Computed values

ZnGe3O7 [C2] | GGA-PBEsol | formation energy -1.7 eV/atom
HgPbSSe [P3m1] | AM05 | hole mass (harmonic mean over directions) 0.731 m_e
Sr2ZrPbO6 [I4/m] | SCAN | mean electron effective mass 0.39 m_e
Cr3MnSi4 [R3] | MACE-MPA-0 (machine-learned potential) | formation energy -0.4 eV/atom
HfSiO4 [Cmmm], +2.4% biaxial strain in the (100) plane, other dimensions held | PET-MAD-S 1.6 (machine-learned potential) | energy relative to the unstrained cell 20.34 meV/atom | mean in-plane stress, positive in tension 12.83 GPa
Ag3Sb [P-6m2], ε_biax = -1% in the (0001) plane | vdW-DF2 | volume 23 Å³/atom; vs measured: unstrained Ag3Sb (Pmm2): volume = 18.69 Å³/atom (diffraction)
La3Al [Pm-3m] | LDA | volume 29 Å³/atom
ferberite (ferrous tungstate) [P2/c], ferromagnetic configuration | r²SCAN | net magnetic moment 0.7 μB/atom
Pb2CrMoO8 [I-4m2] | MS2 (remark: doubtful: it includes the strain energy of another functional's geometry) | formation energy -1.7 eV/atom
MgCuAl4O8 [F-43m], +2% [001] uniaxial strain | GGA-PBEsol | density of states within about 0.4 eV of the Fermi level 0.236 states/eV per atom | spin polarisation near the Fermi level -76.83 % | largest spin moment on one atom 0.608 μB | energy relative to the unstrained cell 1.246 meV/atom | uniaxial stress, positive in tension 2.483 GPa
Mg6TeSO12 [R-3] | SevenNet-l3i5 (machine-learned potential) | bulk modulus 138 GPa
AuIn [Pm-3m] | r²SCAN | formation energy -0.1 eV/atom; vs measured: AuIn (phase not stated): formation enthalpy = -10.8 kcal/mol (298.15 K)
beta-carborundum, +2.4% [110] uniaxial strain | PBEsol+D3(BJ) | energy relative to the unstrained cell 8.105 meV/atom | uniaxial stress, positive in tension 10.36 GPa
diyttrium triselenide [R-3m] | PBE+D3(BJ) | computed band gap 1.6 eV
muriate of potash [Fm-3m], under 3 GPa | GW (G0W0@LDA) | computed band gap 8.1 eV; vs measured: KCl (NaCl type, Fm-3m) at ambient pressure: band gap = 8.5 eV
WMo3Te8 [Imm2], under 1.5 GPa | optB88-vdW (remark: doubtful) | mean electron effective mass 0.54 m_e
barium metatitanate [Pm-3m], lattice parameters set to SrTiO3 values | r²SCAN | bulk modulus 245 GPa; vs measured: unstrained BaTiO3 (cubic perovskite, Pm-3m): bulk modulus = 200 GPa
Ho3Co2Si3 [Cmcm] | GGA-PBE | lattice constant a 4.080 Å | lattice constant b 10.38 Å | lattice constant c 13.53 Å
SrCaO2 [R-3m], +1.2% [0001] uniaxial strain | HSE06+D4 | computed band gap 4.9 eV
SiGe [P-6m2], -1.5% biaxial strain in the (10-10) plane | GFN1-xTB (tight binding) | volume 23 Å³/atom
W2Mo2Se7Te [P3m1], (0001) in-plane biaxial strain of +3%, no out-of-plane cell relaxation | PBE+D3(BJ) | hole mass (harmonic mean over directions) 1.022 m_e | energy relative to the unstrained cell 23.53 meV/atom | mean in-plane stress, positive in tension 5.929 GPa
ZrAg5Sn2 [Pmm2], ε_biax = +2% in the (100) plane | LAK | density of states within about 0.2 eV of the Fermi level 0.415 states/eV per atom
copper indium ditelluride, two-dimensional crystal | SCAN | formation energy -0.1 eV/atom
PtZnAl [F-43m] | rSCAN | formation energy -0.7 eV/atom
zinc-blende gallium(III) antimonide, -1.5% [111] uniaxial strain | GGA-PBEsol | lowest optical phonon at the zone centre (negative if imaginary) 222.4 cm⁻¹
Sr2TiRuO6 [P4/mmm] | optB88-vdW | density of states within about 0.2 eV of the Fermi level 0.361 states/eV per atom | spin polarisation near the Fermi level 20.57 % | largest spin moment on one atom 0.451 μB
MgZnO2 [Cm], +2.4% uniaxial strain along [010] | GGA-PBEsol | hole mass (harmonic mean over directions) 0.965 m_e | energy relative to the unstrained cell 2.251 meV/atom | uniaxial stress, positive in tension 2.587 GPa
YAP (yttrium monoaluminate) | optB88-vdW | energy relative to the Pm-3m structure -127.7 meV/atom
GaAl3B2P6 [Cm], -1.5% biaxial strain in the (100) plane | GGA-PBE | longest distance from P to its first shell of neighbours 2.389 Å | strain normal to the (100) plane 0.925 %
BaRu2P2 [I4/mmm] | PET-OMAD-S (machine-learned potential) | volume 19 Å³/atom
Cs2Sn2Cl3Br3 [Cm] | MACE-MPA-0 (machine-learned potential) | bulk modulus 12 GPa
HfSnO4 [Pmn21] | SevenNet-0 (machine-learned potential) | formation energy -2.6 eV/atom